When tricalcium tungstate (Ca3WO6) in R3, rhombohedral is calculated with r2SCAN meta-GGA, the volume is 13.3 Å³/atom. Experimentally, Ca3WO6 (P21/c) has a volume of 12.91 Å³/atom (diffraction).
We ran HSE06 hybrid DFT on Rb4Dy3BiO8 in P63/mmc, hexagonal (remark: 4f levels left out) and found that its calculated band gap is 3.81 eV.
We ran r2SCANh on Cu16Zn7SnSi8Te16S16 in P2 and found that its net magnetic moment is 0.00 μB/atom.
We ran r2SCAN meta-GGA on KErS2 in R-3m, rhombohedral (remark: 4f moments left out) and found that its net magnetic moment is 0.00 μB/atom.
When Mg3Ga8Al2Sn3P16 in Pmn21, orthorhombic is calculated with the study of doping limits (r2SCAN, against HSE06's band edges), the n-type doping limit below the conduction-band bottom is 0.71 eV, the p-type doping limit above the valence-band top is 0.79 eV and the lower doping limit is 0.71 eV.
We ran r2SCAN meta-GGA on purple gold (AuAl2) and found that its shear modulus is 43 GPa and its Young's modulus is 114 GPa.
We ran LDA against the same structure relaxed again on Pd3Pb2S2 in R-3m, rhombohedral (compare: structure) and found that its energy in LDA above the lower structure in its try's report is 9 meV per atom.
When KZr2NiIr3PdAl2SbAs in R3m, rhombohedral is calculated with r2SCAN meta-GGA, the volume is 18.9 Å³/atom.
We ran r2SCAN meta-GGA on Na3Mg2NbO6 in P6322, hexagonal and found that its density is 3.88 g/cm³, its energy above competing phases is 34 meV/atom and its cohesive energy is 5.10 eV/atom.
When yttrium monoaluminate (YAlO3) in Ia-3, cubic is calculated with r2SCAN meta-GGA, the shear modulus is 89 GPa and the Young's modulus is 227 GPa.
We ran r2SCAN for the defects, against the other code's G0W0 band edges on cadmium oxyorthosilicate (Cd3SiO5) in P4/nmm, tetragonal and found that its p-type doping limit above G0W0's valence-band top is 1.46 eV and its n-type doping limit below G0W0's conduction-band bottom is -1.06 eV.
When TaRh4In3 in Pmmn is calculated with DFT (PBEsol), the formation energy is -0.46 eV/atom.
We ran r2SCAN meta-GGA on RbNa2Th6Mg8P8N6H in I4/mmm, tetragonal and found that its mean surface energy of the equilibrium shape is 0.47 J/m², its share of the equilibrium shape on its main form of face is 71 %, its flatness of the equilibrium shape is 5.12, its elongation of the equilibrium shape is 1, its sphericity of the equilibrium shape is 0.60 and its formation energy of a 5 nm particle is -1.155 eV per atom.
We ran r2SCAN meta-GGA on Fe7N2 in C2221, orthorhombic and found that its density is 7.24 g/cm³, its energy above competing phases is 81 meV/atom, its cohesive energy is 4.70 eV/atom and its states at Fermi level is 0.55 per eV per atom.
We ran HSE06 hybrid DFT on TlRhO3 in Pnma and found that its calculated band gap is 0.66 eV.
When BeGa2Si2O8 in I41/acd, tetragonal is calculated with DD-RSH-CAM with spin-orbit coupling, the calculated band gap is 8.27 eV.
We ran r2SCAN meta-GGA on the (20-1) surface of Zn3Ga10GeAs14 in C2, monoclinic and found that its surface energy is 0.71 J/m2.
We ran r2SCAN meta-GGA on YPd2Sn in Fm-3m and found that its shear modulus is 21 GPa and its Young's modulus is 59 GPa.
We ran r2SCAN meta-GGA on Li2AlF5 in Cmcm, orthorhombic and found that its formation energy is -3.52 eV/atom.
When MnCrZrO7 in P-3, trigonal is calculated with r2SCAN+U+rVV10, the density is 4.17 g/cm³ and the energy above competing phases is 51 meV/atom.
We ran r2SCANh on TiGeO4 in P2/c and found that its calculated band gap is 3.69 eV.
When Sc8InSe6S6 in P-3m1 is calculated with r2SCAN meta-GGA, the bulk modulus is 25 GPa.
When Ag3InF6 in R3, rhombohedral is calculated with a fit to the RPA's screening (on r2SCAN's bands), the inverse range of the screening is 1.43 Å⁻¹.
We ran r2SCAN+rVV10 on Y7N3Te6 in P-31m, trigonal and found that its bulk modulus is 59 GPa.